PBE0@PBE run on rhombohedral ordered In0.5Ga0.5Se (space group R3m), uniaxially strained by +4.5% along [1-100], zero transverse strain (remark: doubtful: a single step from semilocal orbitals may not be sound here) finished: calculated band gap = 1.02 eV
HSE06@PBE run on tetragonal ordered Al0.25In0.5Ga0.25As (space group P-42m), uniaxially strained by -0.8% along [001] finished: calculated smallest direct gap = 1.008 eV
HSE06@PBE run on monoclinic ordered Mg0.375Cd0.5Hg0.125Te (space group Pm) finished: calculated band gap = 1.74 eV
PBEsol run on corundum-type diindium trioxide, -1.6% (0001) biaxial strain (remark: without LO-TO splitting) finished: top optical phonon = 607 cm⁻¹ [expt.: unstrained In2O3 (R-3c): highest zone-centre phonon = 590.3 cm⁻¹ (powder, room-temperature Raman scattering)]
r2SCAN run on monoclinic TiZrHfSiO8 (space group P2), +2% equibiaxial strain in (100), other strain components zero finished: mean in-plane stress, positive in tension = 8.188 GPa
PBE0@PBE run on bismuth sulphide (Bi2S3), sheet finished: ionization potential = 7.21 eV
PBE+D3(BJ) run on P-aurous bromide, +1.6% (001) biaxial strain finished: lattice constant a = 4.272 Å, lattice constant c = 12.09 Å, density = 8.336 g/cm³, mean distance to the nearest neighbour = 2.476 Å, shortest distance from Au to its first shell of neighbours = 2.476 Å, longest distance from Au to its first shell of neighbours = 2.476 Å [expt.: unstrained AuBr (P42/ncm): a = 4.296, c = 12.146 Å (diffraction); unstrained AuBr (tetragonal): density = 8.2 g/cm³ (298 K)]
PBE run on monoclinic In3Sc4N7 (space group C2/m), uniaxially strained by -2% along [010] finished: calculated smallest direct gap = 1.777 eV
PBEsol+D3(BJ) run on BeZn3Se4 (space group P3m1) finished: volume = 20.4 Å³ per atom
PBE run on hexagonal lanthanum trichloride, -0.8% (0001) biaxial strain finished: lowest optical phonon at the zone centre (negative if imaginary) = 76.21 cm⁻¹, mean electronic relative permittivity = 3.765, long-wavelength refractive index (mean over directions) = 1.940, birefringence (extraordinary less ordinary index) = 0.089 [expt.: unstrained LaCl3 (hexagonal, P63/m): electronic permittivity = 3.71 (single crystal, along c, IR reststrahlen reflection fit), refractive index = 1.9]
PBE run on La4FeCuO8 (space group Cmmm), +1.6% biaxial strain in the (010) plane finished: calculated band gap = 0.00 eV
AM05 run on GeTiCSn (space group P3m1) finished: volume = 18.3 Å³ per atom